At the r2SCAN level, SrMoF6 (space group Fm-3m, No. 225) shows an energy of formation of -3.3 eV/atom.

According to PBEsol, AgInMnTe2 (space group I-4m2, No. 119) (remark: doubtful) has a mean electron mass of 0.43 m_e.

According to DD-r²SCANH, C2H8N6NiS2 (space group P2_1/c, No. 14) (at 4 GPa) has a calculated smallest direct gap of 4.500 eV.

At the PBEsol level, Mo2Si (space group P-31m, No. 162) (-0.75% biaxial strain in the (0001) plane) shows a calculated band gap of 0.0 eV.

At the rev-vdW-DF2 level, Nb5Te2 (space group I4/mmm, No. 139) shows a volume of 21 Å³/atom.

At the PET-MAD-S 1.6 (machine-learned potential) level, MgCdS2 (space group Amm2, No. 38) shows a bulk modulus of 32 GPa.

According to rVV10, SrBi4O6Br2 (space group I4/mmm, No. 139) has a density of states within about 0.4 eV of the Fermi level of 0.202 states/eV per atom.

According to r2SCAN, AgAu3In4O8 (space group Imm2) has a volume of 15 Å³/atom.

At the r2SCAN level, Ti2BN (space group Cmcm) (+1.5% uniaxial strain along [010]) shows a longest distance from Ti to its first shell of neighbours of 2.170 Å and a mean transverse strain of -0.376 %.

At the HSE06 level, Ir3Fe3Cu2 (space group Cmmm, No. 65) shows a density of states within about 0.2 eV of the Fermi level of 0.353 states/eV per atom, a spin polarisation near the Fermi level of -24.45 % and a largest spin moment on one atom of 3.561 μB.

According to PBEsol, Y3Pt2Au3 (space group P-62m) has an energy of formation of -1.0 eV/atom.

According to PBEsol, HfMnCoPt (space group Pmmm, No. 47) (-1% biaxial strain in the (001) plane) has a volume of 14 Å³/atom.

According to r²SCAN+rVV10, PbMn2F6 (space group P-31m, No. 162) (on the lattice of PbCo2F6) has a largest spin moment on one atom of 4.591 μB.

According to PBEsol, TaO2 (space group P21/c) has a volume of 12 Å³/atom. As measured, TaO2 (I41/a) has a volume of 11.31 Å³/atom (diffraction).

At the HSE06 level, Cd2Hg2ZnSe5 (space group I-4m2, No. 119) (-1% uniaxial strain along [001]) shows a calculated band gap of 0.8 eV.

At the vdW-DF level, Nb2MoSe4Te2 (space group P3m1, No. 156) shows a density of states within about 0.2 eV of the Fermi level of 0.831 states/eV per atom.